Computed values

As measured, BAs (F-43m) has a bulk modulus of 148 GPa (zinc blende). When cubic BAs in F-43m, no. 216 is calculated with r2SCAN meta-GGA, the bulk modulus is 141 GPa. When ZnSb (Pbca) is measured, a = 6.205, b = 7.746, c = 8.103 Å (orthorhombic ZnSb, 300 K, powder XRD, on the paper's own axes). When orthorhombic ZnSb in Pbca is calculated with HSE06 hybrid DFT, the lattice constant a is 6.210 Å, the lattice constant b is 7.770 Å and the lattice constant c is 8.179 Å. When KNO3 (Pnma) is measured, a = 6.431 Å (on the paper's own axes). When alpha-KNO3 is calculated with r²SCANh, the lattice constant a is 6.243 Å, the lattice constant b is 5.411 Å and the lattice constant c is 9.177 Å. In the lab, YB4 (P4/mbm) shows a volume of 10.16 Å³/atom (diffraction). We ran HSE06 hybrid DFT on YB4 in P4/mbm, no. 127 and found that its volume is 10.0 Å³/atom. As measured, BiSbO4 (C2/c) has a static permittivity of 20.1 (powder, dielectric measurement at 1 MHz). When kyawthuite (BiSbO4) in C2/c, no. 15 is calculated with HSEsol, the static dielectric constant is 19.2. When A15 Cr3Ir is calculated with HSE06, corrected for spin-orbit coupling, the formation energy is 0.09 eV/atom. In experiments on AuGa2 (Fm-3m), a = 6.08 Å (fluorite, 298 K). When fluorite-type AuGa2 is calculated with rev-vdW-DF2, the lattice constant a is 6.183 Å. When PbMoO4 (I41/a) is measured, the static permittivity is 34 (along a). We ran r²SCAN+D4 on wulfenite (PbMoO4) and found that its static dielectric constant is 29.5.